First-principles data

Ir₂SnGeTe₈ [P1̄, no. 2]; HSE06; density of states within about 0.4 eV of the Fermi energy 0.358 states/eV per atom; maximum zone-centre vibrational frequency of the computational cell 187.3 cm⁻¹; ΔH_mix relative to IrSnTe₄ (C2/m) and IrGeTe₄ (C2/m) 6.100 meV/atom
Au₆LiAg [Cmmm, no. 65]; AM05; density of states within about 0.4 eV of the Fermi energy 0.277 states/eV per atom
La3Y3Zn3Al2Ga [Imm2]; LDA; density of states within about 0.4 eV of the Fermi energy 0.818 states/eV per atom
CrSe [P63/mmc]; r²SCAN; density of states within about 0.4 eV of the Fermi energy 0.405 states/eV per atom; spin polarisation near the Fermi level 95.46 %; maximum zone-centre vibrational frequency of the computational cell 245.0 cm⁻¹; maximum spin magnetic moment on a single atom 3.858 μ_B; vs experimental value: ordered moment = 2.9 μB (powder, for Cr, in the basal plane, neutron diffraction)
PdPtAl4 [P4/mmm]; r2SCAN+rVV10 (remark: doubtful); density of states within about 0.4 eV of the Fermi energy 0.317 states/eV per atom
Y₄NbV₃Si₄ [I4̄2m, no. 121], lattice parameters set to Sc₄NbV₃Si₄ values; AM05; density of states within about 0.4 eV of the Fermi energy 0.874 states/eV per atom; maximum spin magnetic moment on a single atom 0.010 μ_B
PdPtAgGa [I4/mmm, no. 139]; AM05; density of states within about 0.4 eV of the Fermi energy 0.275 states/eV per atom
LaScS2 [P4/mmm]; r²SCAN; density of states within about 0.4 eV of the Fermi energy 0.645 states/eV per atom; maximum zone-centre vibrational frequency of the computational cell 324.0 cm⁻¹; ΔH_mix relative to ScS (Fm3̄m) and LaS (Fm3̄m) 183.2 meV/atom
NbV₂Al₃ [C2/m, no. 12]; SCAN+rVV10; density of states within about 0.4 eV of the Fermi energy 0.607 states/eV per atom; ΔH_mix relative to VAl (Cmmm) and NbAl (Cmmm) 4.002 meV/atom
Ti₆InBi [P6̄m2, no. 187]; MS-PBEl; density of states within about 0.4 eV of the Fermi energy 1.219 states/eV per atom
TiC [I4/mmm, no. 139]; WC; density of states within about 0.4 eV of the Fermi energy 0.164 states/eV per atom
TiRuFeAl [I4̄m2, no. 119]; PBEsol; density of states within about 0.4 eV of the Fermi energy 0.939 states/eV per atom; spin polarisation near the Fermi level -42.92 %; maximum spin magnetic moment on a single atom 0.802 μ_B
MgInGa₄O₈ [F4̄3m, no. 216]; r²SCAN; density of states within about 0.4 eV of the Fermi energy 0.093 states/eV per atom; maximum zone-centre vibrational frequency of the computational cell 654.8 cm⁻¹; ΔH_mix relative to MgGa₅O₈ (F4̄3m) and MgIn₅O₈ (F4̄3m) -1.386 meV/atom
Mg₃Cu₃S₄Te₂ [P3m1, no. 156], under an applied pressure of 4 GPa; r²SCAN; density of states within about 0.4 eV of the Fermi energy 0.523 states/eV per atom
CoPt₃Si₈ [Pm3̄m, no. 221]; MS-B86bl; density of states within about 0.4 eV of the Fermi energy 0.175 states/eV per atom
MgCdSc₈Zr₂ [I4/mmm, no. 139], (110) plane strained biaxially by +0.8%; HSE06; density of states within about 0.4 eV of the Fermi energy 1.043 states/eV per atom; strain energy per atom 1.329 meV/atom; average in-plane stress (tensile positive) 1.071 GPa
Sr₃NbSn₂O₉ [P3̄m1, no. 164]; r2SCAN-L; density of states within about 0.4 eV of the Fermi energy 0.450 states/eV per atom
MoZr2N [C2/m]; r²SCAN; density of states within about 0.4 eV of the Fermi energy 0.677 states/eV per atom
Ba₆InGaO₁₀ [I4̄2m, no. 121]; r2SCAN+D3(BJ); density of states within about 0.4 eV of the Fermi energy 1.068 states/eV per atom
Zr8AgAuIn2 [C2/m], +3% biaxial strain in the (001) plane, other dimensions held; optB86b-vdW; density of states within about 0.4 eV of the Fermi energy 1.037 states/eV per atom
Ba₃SrGa₄Si₄ [P6̄m2, no. 187], -0.75% axial strain in the [0001] direction; HISS; density of states within about 0.4 eV of the Fermi energy 0.339 states/eV per atom; strain energy per atom 0.438 meV/atom; longitudinal stress in uniaxial tension (+) or compression (−) -0.646 GPa
Pd2Pt3Ag4 [Fmm2]; optB88-vdW; density of states within about 0.4 eV of the Fermi energy 0.769 states/eV per atom
Pt₂Si [I4/mmm, no. 139]; TM; density of states within about 0.4 eV of the Fermi energy 0.273 states/eV per atom
BAl₆N₆As [R3m, no. 160]; r²SCAN; density of states within about 0.4 eV of the Fermi energy 0.059 states/eV per atom
La2RuAg [P21/m]; PBEsol; density of states within about 0.4 eV of the Fermi energy 0.626 states/eV per atom; shear modulus (VRH average) 16.73 GPa; isotropic Young's modulus in the Voigt–Reuss–Hill (VRH) scheme 45.53 GPa; maximum zone-centre vibrational frequency of the computational cell 148.5 cm⁻¹; Poisson's ratio νH in the Hill approximation 0.361; polycrystalline longitudinal sound velocity 3.094 km/s
Zr₃TaV₄Ge₄ [I4mm, no. 107]; HSE06; density of states within about 0.4 eV of the Fermi energy 0.323 states/eV per atom; shear modulus (VRH average) 87.17 GPa; isotropic Young's modulus in the Voigt–Reuss–Hill (VRH) scheme 224.2 GPa; elastic stiffness constant C11 389.0 GPa; elastic stiffness constant C12 36.79 GPa; elastic stiffness constant C13 94.16 GPa
Nb₂Mo₂SSe₇ [P3m1, no. 156]; r2SCAN+rVV10; density of states within about 0.4 eV of the Fermi energy 0.381 states/eV per atom
GeTe₂ [P2₁/c, no. 14], lattice parameters set to SiTe₂ values; LDA; density of states within about 0.4 eV of the Fermi energy 0.229 states/eV per atom
Ba₃Sr₃Zn₂ [Immm, no. 71]; WC; density of states within about 0.4 eV of the Fermi energy 0.931 states/eV per atom; ΔH_mix relative to Sr₃Zn (P4/mmm) and Ba₃Zn (P4/mmm) -2.063 meV/atom
WTlOBr₄ [C2/m, no. 12]; LDA; density of states within about 0.4 eV of the Fermi energy 0.551 states/eV per atom
SnSi₁₃ [R3m, no. 160], lattice parameters set to GeSi₁₃ values; LDA; density of states within about 0.4 eV of the Fermi energy 0.082 states/eV per atom
FeNiPd₇ [Fmm2, no. 42]; rVV10; density of states within about 0.4 eV of the Fermi energy 1.046 states/eV per atom; spin polarisation near the Fermi level -35.36 %; maximum spin magnetic moment on a single atom 3.199 μ_B